Calculated properties

Au2HgSnTeSe3 (Cm, No. 8)
functional: r2SCAN meta-GGA
theoretical density: 7.722 g/cc
avg. NN distance r_NN: 2.550 Å
unit-cell parameter a: 8.996 Å
cell length b: 8.461 Å
cell length c: 7.552 Å
cell angle beta (conventional cell): 126.2 °

ordered Cd0.25Zn0.75Se (P-4m2, No. 115)
functional: HSE06 hybrid DFT
calculated energy gap: 2.01 eV
measured: Cd0.25Zn0.75Se (alloy, F-43m): band gap 2.46 eV (film, 15 K, photoluminescence)

SrO (P63/mmc)
functional: r2SCAN meta-GGA
remark: without LO-TO splitting
top zone-centre optical mode: 480 cm-1
measured: SrO (Fm-3m): highest zone-centre phonon 227 cm⁻¹ (infrared dielectric response)

CuNbO3 (C2/m, No. 12), +3% (100) biaxial strain
functional: r2SCAN meta-GGA
energy relative to the unstrained structure: 7.086 meV atom⁻¹
direction-averaged in-plane stress σ_ip (positive for tension): 2.766 GPa

ordered Hf0.5Ti0.5S2 (Imma, No. 74)
functional: PET-OMAD-S (machine-learned potential)
Θ_D (elastic): 296.4 K

Ti2ZrNi4Sb4 (I-42m, No. 121)
functional: HSE06 hybrid DFT
remark: without LO-TO splitting
top zone-centre optical mode: 276 cm-1

Mn3W3Si2 (R32, No. 155)
functional: DFT (PBEsol)
volume: 12.7 Å³ per atom

MgCd2SeTe2 (C2, No. 5)
functional: MS1
volume: 29.1 Å³ per atom

BaAs2B2O7 (R32)
functional: HSE06 hybrid DFT
calculated energy gap: 5.21 eV

NiIn2 (Fm-3m, No. 225)
functional: DFT (PBEsol)
minimum optical phonon frequency ω_min at the Γ point (imaginary modes negative): 141.1 cm-1

ordered CoPSe0.5S0.5 (P2_1, No. 4)
functional: r2SCAN+rVV10
volume: 13.7 Å³ per atom

ZnN2F2 (C2/m, No. 12)
functional: rVV10
volume: 14.1 Å³ per atom